Calculated properties

| formula | symmetry | case | method | remark | result | observed |
|---|---|---|---|---|---|---|
| C2 Ga1 V1 | R3m | keeping the AlVC₂ lattice | PBE | - | average distance from each atom to its closest neighbor 1.904 Å; average Ga-site bond length (4 nearest neighbors) 2.024 Å | - |
| PbSi2Ge3 | C222 | +1.5% biaxial strain in the (010) plane | PBE | - | maximum distance from Pb to its first-shell neighbors 2.712 Å; strain perpendicular to the (010) plane -1.194 % | - |
| Ge1 Hf1 N8 Si2 Sn2 | Cm | -0.8% strain applied along the [001] axis | SevenNet-0+D3(BJ) (machine-learned potential) | - | E_strain 0.642 meV/atom; uniaxial stress (+ tensile, − compressive) -2.333 GPa | - |
| BaSrHf2O6 | Amm2 | - | SevenNet-l3i5+D3(BJ) (machine-learned potential) | doubtful | average volume per atom 14.3 Å³ per atom | - |
| ordered W₀.₅Mo₀.₅SSe | P-6m2 | +1% strain applied along the [1-100] axis | PBE+D3(BJ) | - | conduction-band effective mass 0.63 m0 | - |
| As1 Cd3 P1 | P3m1 | under 2 GPa pressure | PBEsol | - | average volume per atom 21.1 Å³ per atom | - |
| 4H-ZnS | - | relaxed from P63mc polymorph 2 | PBE+D3(BJ) | doubtful: it includes the strain energy of another functional's geometry | energy per atom referenced to form 1 in space group P63mc 0.90 meV/atom | - |
| W4Se7Te | P3m1 | - | GFN1-xTB (tight binding) | - | conduction-band effective mass 0.57 m0 | - |
| γ-TiCu | P4/nmm | -1% biaxial strain in the (100) plane | EAM (force field) | - | E_strain 0.313 meV/atom; mean biaxial stress (tension positive) -0.348 GPa | - |
| As2 Ga3 Sb1 | Imm2 | - | BLYP | - | theoretical energy gap 0.00 eV | - |
| TiNiSi | F-43m | - | PBE | - | bulk modulus K 162 GPa | - |
| ordered Ge₂.₅Si₀.₅N₄ | I-4 | (001) plane strained biaxially by -1.2% | PET-MAD-S 1.6 (machine-learned potential) | - | E_strain 2.761 meV/atom; mean biaxial stress (tension positive) -3.390 GPa | - |
| cubic RbCdF3 | Pm-3m | - | r2SCAN | - | ν_VRH 0.323; polycrystalline P-wave velocity 4.532 km/s; aggregate shear-wave velocity VS 2.318 km/s; θD from elastic constants 299.4 K | Poisson's ratio = 0.316 (cubic perovskite, 298 K, Hill average of single-crystal elastic constants, ultrasonic pulse), longitudinal speed of sound = 4.387 km/s (cubic perovskite, 298 K, Hill average of single-crystal elastic constants, ultrasonic pulse), transverse speed of sound = 2.274 km/s (perovskite (cubic), 298 K, Hill average from single-crystal constants, ultrasonic pulse), Debye temperature = 294.5 K (perovskite (cubic), 298 K, from elastic constants, from room-temperature elastic constants, Hill average) |
| GaAl5P6 | Cm | +1% biaxial strain in the (100) plane | GLLB-SC | - | conduction-band effective mass 0.35 m0 | - |
| Br1 In2 P1 | - | atomically thin sheet, -1.2% equibiaxial in-plane strain | HSE06@PBE | doubtful: the k-points may have missed a band edge, or a crossing of bands | theoretical energy gap 0.58 eV | - |
| H5 Ti4 | P-42m | (001) plane strained biaxially by +1.5% | CHGNet 0.3.0 (machine-learned potential) | - | E_strain 0.255 meV/atom; mean biaxial stress (tension positive) 0.210 GPa | - |
| ordered MnSe₀.₅Te₀.₅ | P-6m2 | (0001) plane strained biaxially by -1.6% | PBE | - | average volume per atom 20.7 Å³ per atom | - |
| Ta1 Ti1 W1 | Imma | -2.4% strain applied along the [001] axis | PBEsol | - | theoretical energy gap 0.00 eV | - |
| ordered Hf₀.₁₂₅Ti₀.₈₇₅Si | Pm | -4.5% biaxial strain in (001), no Poisson relaxation | rev-vdW-DF2 | - | D(E) averaged from about 0.4 eV below to about 0.4 eV above EF 0.358 states/eV per atom | - |
| LiSbF6 | R-3 | - | HSE06@PBE | - | theoretical energy gap 7.51 eV | - |
| ordered InGa₀.₅Al₀.₅S₃ | P-6m2 | - | PW91 | doubtful: it includes the strain energy of another functional's geometry | E_f -0.62 eV/atom | - |
| A15 Ti₃Ir | - | - | PBE | - | average volume per atom 15.8 Å³ per atom | volume = 15.64 Å³/atom (diffraction) |
| Au1 Cu1 Sn8 | C222 | -2% strain applied along the [100] axis | optB88-vdW | - | average volume per atom 27.0 Å³ per atom | - |
| Cr1 Ga4 | Im-3m | - | PBE | - | E_f -0.16 eV/atom | - |